Simulation summary

crystal	space group	system	theory	remark	result	observed
TaNb<sub>2</sub>MoS<sub>8</sub>	#25	under an applied pressure of 1 GPa	HSE06+D3(BJ)	-	N(E) within ~0.4 eV of E<sub>F</sub> 0.373 states/eV per atom	-
Ti<sub>8</sub>MnWCo<sub>2</sub>	#12	-	GGA-PBEsol	-	cell volume per atom 14.3 Å3/atom	-
B11 TiAu	#129	+3% equibiaxial strain in (110), other strain components zero	r2SCAN+rVV10	-	N(E) within ~0.2 eV of E<sub>F</sub> 0.533 states/eV per atom; mean carrier speed at the Fermi energy 4.060 10⁵ m/s	-
Mn<sub>2</sub>B<sub>3</sub>	#63	ferromagnetic order	GGA-PBEsol	-	a-axis length 2.898 Å; b lattice parameter 17.78 Å; unit-cell edge length c 2.945 Å; density ρ 6.229 g/cm³; avg. NN distance r<sub>NN</sub> 1.896 Å	-
O	#136	-	r2SCAN+D3(BJ)	-	unit-cell edge length c 3.384 Å; density ρ 1.593 g/cm³	O2 (solid, Pm-3n): density 1.3587 g/cm³ (54.361 K, solid at triple point)
Ru2FeAl	Fm-3m	-0.8% biaxial strain in the (110) plane	GGA-PBEsol	not the ground state	N(E) within ~0.2 eV of E<sub>F</sub> 0.713 states/eV per atom; mean carrier speed at the Fermi energy 3.193 10⁵ m/s; spin polarization around the Fermi energy 56.08 %; largest local spin magnetic moment μ<sub>spin</sub> 2.581 Bohr magnetons; spin-orbit-induced magnetic anisotropy energy (positive for an easy axis) -0.004 meV/atom; MAE density (easy axis if positive) -0.051 MJ/m³	-
Mg<sub>2</sub>Si	#225	under uniaxial strain of +1.6% in the [111] direction	optB88-vdW	-	lowest ω<sub>opt</sub>(Γ) (< 0 if imaginary) 250.6 cm^-1	-
Y2CoNi4Ge3	P-4m2	-	mBEEF	doubtful: it includes the strain energy of another functional's geometry	formation enthalpy -0.69 eV/atom	-
NdCo2Cd	Pmma	-	MACE-MPA-0 (machine-learned potential)	-	formation enthalpy -0.11 eV/atom	-
InAl3SbAs3	P3m1	-	PET-MAD-S 1.6 (machine-learned potential)	without LO-TO splitting	ω<sub>max</sub>(Γ) 374 cm^-1	-
Ba2UP2O10	C2/m	-	r2SCAN+D3(BJ)-ATM	-	cell volume per atom 15.5 Å3/atom	volume 15.35 Å³/atom (293 K, diffraction)
CrNi<sub>6</sub>Sn	#123	under uniaxial strain of -1% in the [001] direction	GGA-PBEsol	-	a-axis length 3.603 Å; unit-cell edge length c 7.083 Å; density ρ 9.441 g/cm³; avg. NN distance r<sub>NN</sub> 2.468 Å; shortest Ni–neighbor distance in the first coordination shell 2.441 Å; distance from Ni to its farthest first-shell neighbor 2.615 Å	-
V3MnAl2C2	P3m1	-	GGA-PBEsol	-	cell volume per atom 11.6 Å3/atom	-
ordered Al<sub>2</sub>SiSe<sub>0.5</sub>S<sub>0.5</sub>	#1	-	PET-OMAD-S (machine-learned potential)	-	polycrystalline transverse sound velocity 3.379 km/s; Debye temperature Θ<sub>D</sub> from the average sound velocity 397.9 K	-
MgScAu<sub>4</sub>Zn<sub>2</sub>	#166	100% unlike-species pairs, R-3m ordering	GGA-PBEsol	-	cell volume per atom 16.6 Å3/atom	-
Sr<sub>2</sub>NdRuO<sub>6</sub>	#225	-	r2SCAN meta-GGA	doubtful	largest local spin magnetic moment μ<sub>spin</sub> 2.553 Bohr magnetons	-
SrSn<sub>4</sub>Se<sub>4</sub>S	#71	-	HSE06 hybrid DFT	-	calculated band-gap energy 0.42 eV	-
Tl2VSCl5	I4mm	+2% biaxial strain in the (001) plane	PBEsol+DMFT	-	maximum long-time d-shell magnetic moment in the paramagnetic phase 0.049 Bohr magnetons; largest instantaneous d-shell magnetic moment 1.626 Bohr magnetons	-
SnF<sub>4</sub>	#15	under an applied pressure of 2 GPa	HSE06+D3	-	cell volume per atom 11.3 Å3/atom	SnF4 (I4/mmm) at ambient pressure: volume 13.01 Å³/atom (diffraction)
Sc2NiAlO6	R3	-	AM05	-	N(E) within ~0.2 eV of E<sub>F</sub> 0.423 states/eV per atom; spin polarization around the Fermi energy 99.99 %; largest local spin magnetic moment μ<sub>spin</sub> 0.725 Bohr magnetons	-
Tl<sub>2</sub>AsGeH	#11	-	r2SCAN+rVV10	-	density ρ 7.938 g/cm³; avg. NN distance r<sub>NN</sub> 2.305 Å; a-axis length 5.920 Å; b lattice parameter 3.721 Å; unit-cell edge length c 10.62 Å; ∠(a, c) of the conventional cell 94.49 °	-
Mg<sub>4</sub>LaIn<sub>3</sub>	#123	-	PET-OMat-S (machine-learned potential)	-	stiffness matrix element C44 25.25 GPa; Hill-averaged Poisson ratio 0.279; polycrystalline longitudinal elastic wave velocity v<sub>l</sub> 3.911 km/s; polycrystalline transverse sound velocity 2.164 km/s; Debye temperature Θ<sub>D</sub> from the average sound velocity 240.1 K	-
MgCoAgIn	#111	-	r2SCAN meta-GGA	-	cell volume per atom 16.9 Å3/atom	-
C26H12S8	P-1	-	optB88-vdW	doubtful	directional harmonic mean hole mass ⟨1/m<sub>h</sub>*⟩⁻¹ 1.145 mₑ	-